Simulation summary

According to r2SCAN, titanium niobium silicide (TiNbSi4) (F222) has an E_f of -0.54 eV/atom.
At the PBEsol level, a sheet of Hf4Se5S3 shows an E_f of -1.42 eV/atom.
In experiments on PbC2O4 (P-1), the formation enthalpy is -851.4 kJ/mol (298 K). According to LDA, PbC2O4 (P-1) has an E_f of -1.35 eV/atom.
According to RPBE, Bi5Sb3 (R3m) has an E_f of 0.00 eV/atom.
At the PBEsol level, intermetallic Zr3Cu4Pb2 (P-62m) shows an E_f of -0.13 eV/atom.
At the PBE level, cadmium mercury zinc sulfide (CdHgZnS3) (Cm) shows an E_f of -0.51 eV/atom.
At the PET-OMAD-S (machine-learned potential) level, NbWTe4 (Cm) (remark: doubtful: it includes the strain energy of another functional's geometry) shows an E_f of -0.27 eV/atom.
At the PBE+D3(BJ) level, a nanosheet of HfPtS2Se2 (Pm) (1 layer) shows an E_f of -0.79 eV/atom.
According to PBE+D3(BJ), HfSn3Se2S6 (C2/m) has an E_f of -0.72 eV/atom.
According to rev-vdW-DF2, Sn2Ge2Se3Te (Pm) has an E_f of -0.28 eV/atom.
At the PBE level, a nanosheet of SnBiSbTe4 (R3m) (1 layer) (remark: doubtful: it includes the strain energy of another functional's geometry) shows an E_f of -0.21 eV/atom.
At the PBEsol level, CrMo3FeCoB4 (Pm) (remark: doubtful: it includes the strain energy of another functional's geometry) shows an E_f of -0.46 eV/atom.
At the WC level, yttrium niobium oxide (YNbO4) (P2/c) (remark: doubtful: it includes the strain energy of another functional's geometry) shows an E_f of -3.29 eV/atom.
At the PBE+D3(BJ) level, bismuth vanadium selenide (BiVSe4) (P2/m) (remark: doubtful: the cell's symmetry or starting geometry may have kept it from a lower structure) shows an E_f of -0.37 eV/atom.
At the PBEsol level, hafnium zirconium titanium oxide (HfZr2TiO8) (I-42m) shows an E_f of -3.47 eV/atom.
According to optB88-vdW, scandium indium yttrium nitride (ScIn5Y2N8) (Pm) (remark: doubtful: it includes the strain energy of another functional's geometry) has an E_f of -0.83 eV/atom.
At the revPBE level, TiSi2O6 (C2) (remark: doubtful: it includes the strain energy of another functional's geometry) shows an E_f of -2.76 eV/atom.
At the PBEsol+D3 level, ordered Al0.75Ga0.25As (Cm) shows an E_f of -0.41 eV/atom.
At the LDA level, a nanosheet of ordered PbSe0.625S0.375 shows an E_f of -0.23 eV/atom.
According to PBEsol, Pb4SnTeS4 (Cm) has an E_f of -0.48 eV/atom.
According to PET-OMat-S (machine-learned potential), intermetallic Ag2CuSn (Pmm2) has an E_f of 0.04 eV/atom.
At the r²SCAN+D3(BJ)-ATM level, SbI3Cl8 (P-1) shows an E_f of -0.67 eV/atom.
Experimentally, SiO2 (P3221) has a formation enthalpy of -910.9 kJ/mol (298 K, Kubaschewski thermochemical tables). According to PBE, alpha-quartz SiO2 (remark: doubtful: it includes the strain energy of another functional's geometry) has an E_f of -2.79 eV/atom.
At the PBE level, aluminum iron silicide (AlFe2Si) (Fm-3m) (remark: doubtful: it includes the strain energy of another functional's geometry) shows an E_f of -0.38 eV/atom.
At the PBEsol level, lithium molybdenum carbide (LiMoC2) (R-3m) shows an E_f of 0.58 eV/atom.
Experiment gives ZnAl2O4 (Fd-3m) a formation enthalpy of -2071.1 kJ/mol (cubic, 298 K). According to revPBE+D3, ZnAl2O4 spinel (Fd-3m) (remark: doubtful: it includes the strain energy of another functional's geometry) has an E_f of -2.69 eV/atom.
At the PBE level, intermetallic Ni6Al2In7 (R3) shows an E_f of -0.22 eV/atom.
According to LDA, aluminum tantalum oxide (AlTaO4) (C2/m) has an E_f of -3.35 eV/atom.
At the rev-vdW-DF2 level, WMoSe2Te2 (P-6m2) shows an E_f of -0.34 eV/atom.
According to MACE-MPA-0 (machine-learned potential), intermetallic WPt3 (I4/mmm) has an E_f of -0.24 eV/atom.
Measurements on SnO2 (tetragonal, P42/mnm) find a formation enthalpy of -580.7 kJ/mol, or -2.006 eV/atom (298 K). At the PBEsol level, pyrite-type SnO2 (Pa-3) shows an E_f of -1.68 eV/atom.
According to LAK, Mo3Al3SiGe2 (C2) (remark: doubtful: it includes the strain energy of another functional's geometry) has an E_f of -0.28 eV/atom.